Computed values

At the v2-sregTM level, a (100) film of La2Pd2Sn (around 12 Å in thickness, indices relative to the ordered structure's axes, outermost La exchanged for Lu) shows an electronic density of states near the Fermi level (within about 0.2 eV) of 0.463 states/eV per atom.
According to LDA, Cs4BeP2 (R-3m) has a compression modulus of 18 GPa.
At the r2SCAN+D3(BJ)-ATM level, the neutral point defect V_{In} in Sc2InS4 (I4_1/amd, No. 141) (28-atom supercell, elemental reference states) shows an E_form of -0.61 eV.
Measurements on NiTa2O6 (P42/mnm) find an ordered moment of 1.6 μB (for Ni, 1.5 K, neutron powder diffraction). According to HSE, trirutile NiTa2O6 has a computed largest energy gap near the Fermi level of 4.392 eV, a computed electronic gap between occupied and empty levels of 4.392 eV and a largest on-site spin moment of 1.755 Bohr magnetons.
According to MS1, ZnAlGaSe2S2 (P222, No. 16) has a mixing energy relative to ZnGa2Se2S2 and ZnAl2Se2S2 in the P-42m structure of 1.121 meV per atom.
According to sX-LDA, RbNbCl6 (R-3, No. 148) (remark: doubtful) has a hole effective mass (harmonic mean over directions) of 2.418 mₑ.
At the LAK level, Mg3PdAl (Pmmn, No. 59) shows an electronic density of states near the Fermi level (within about 0.4 eV) of 0.344 states/eV per atom.
At the PET-MAD-S 1.6 (machine-learned potential) level, PtAuAg2 (C2/m, No. 12) shows a formation enthalpy of -0.03 eV atom⁻¹.